[DD-r2SCANH] triclinic GaOPS₃ in P1: computed smallest direct gap = 5.046 eV
[PBE0] hexagonal KLaO₂ in P6₃/mmc: computed smallest direct gap = 6.035 eV, shear modulus (Hill average) = 33.18 GPa, Young's modulus (Hill average) = 85.95 GPa, elastic constant C11 = 166.0 GPa, elastic constant C12 = 59.46 GPa, elastic constant C13 = 25.66 GPa
[HSE06] trigonal ordered Mg₀.₅Zn₀.₅S in P3m1: computed smallest direct gap = 3.551 eV
[HISS+SOC] Mg2ZnP2 in P3m1, on the lattice of Mg2ZnAs2: computed smallest direct gap = 2.139 eV
[HISS] Al2Tl2SSe3 in P3m1, -1% biaxial strain in the (0001) plane: computed smallest direct gap = 1.941 eV, energy relative to the unstrained cell = 1.893 meV/atom, mean in-plane stress, positive in tension = -1.355 GPa
[PBEsol] MgZn4Te5 in I-4m2: computed smallest direct gap = 1.358 eV
[GW (G₀W₀@PBEsol)] tetragonal Al₂GaN₃ in I4̄m2: computed smallest direct gap = 4.747 eV; vs experiment: Al2GaN3 (alloy, P63mc): band gap = 4.87 eV (film, optical transmittance and reflectance)
[HSE06] tetragonal Al₅N₆Sc in P4̄m2, biaxial ε∥ = +1.6%, (110) plane: computed smallest direct gap = 3.881 eV
[PBEsol] HfSi5C6 in R3: computed smallest direct gap = 1.972 eV
[HSE06] rhombohedral PbSSeSn in R3̄m: computed smallest direct gap = 0.225 eV
[HSE12s] Na2TlPSe4 in I-42m, at 4 GPa: computed smallest direct gap = 2.784 eV
[HSE06] monoclinic Ge₃O₄ in P2₁/c: computed smallest direct gap = 3.472 eV